Calculated properties

tetragonal CaAg2Se4 [I41/a, #88] / PBEsol / average volume per atom 23.9 Å^3/atom
rhombohedral Mg2SSe [R-3m, #166], (0001) biaxial strain, ε = -0.5% / r²SCAN / average volume per atom 18.8 Å^3/atom
cubic Al4PN3 [Pm-3m, #221] / r²SCAN / average volume per atom 10.4 Å^3/atom
TlCdRhCl6 [P312] / HSE06 / average volume per atom 29.3 Å^3/atom
tetragonal Ti2MoNi [P4/mmm, #123] / r2SCAN+rVV10 / average volume per atom 14.4 Å^3/atom
orthorhombic Na2GeBr4 [Cmmm, #65] / MS1 / average volume per atom 30.3 Å^3/atom
trigonal Sr2MgTe3 [P-3m1, #164] / r²SCAN / average volume per atom 33.7 Å^3/atom
trigonal Sn3C3Si2 [P3m1, #156] / r²SCAN / average volume per atom 16.8 Å^3/atom
tetragonal Na2TeO4 [I-42m, #121] / LDA / average volume per atom 17.8 Å^3/atom [experimental value: Na2TeO4 (Pbcn): volume 13.22 Å³/atom (diffraction)]
trigonal IrSF [P3m1, #156] / rVV10 / average volume per atom 15.8 Å^3/atom
tetragonal K2CdSiO4 [I-4, #82] / vdW-DF3-opt2 / average volume per atom 15.7 Å^3/atom
ZrRu2Si [Fm-3m], at 6 GPa / r²SCAN / average volume per atom 14.4 Å^3/atom
tetragonal HfCu4ZnAl2 [P4/mmm, #123] / HSE06 / average volume per atom 14.2 Å^3/atom
Zn5S3SeTe [Imm2] / HSE06 / average volume per atom 22.3 Å^3/atom
Co3Ni [Pm-3m], at 4.5 GPa / MEAM (force field) / average volume per atom 10.8 Å^3/atom
Sc3In4Si2 [P-62m] / PBEsol / average volume per atom 20.5 Å^3/atom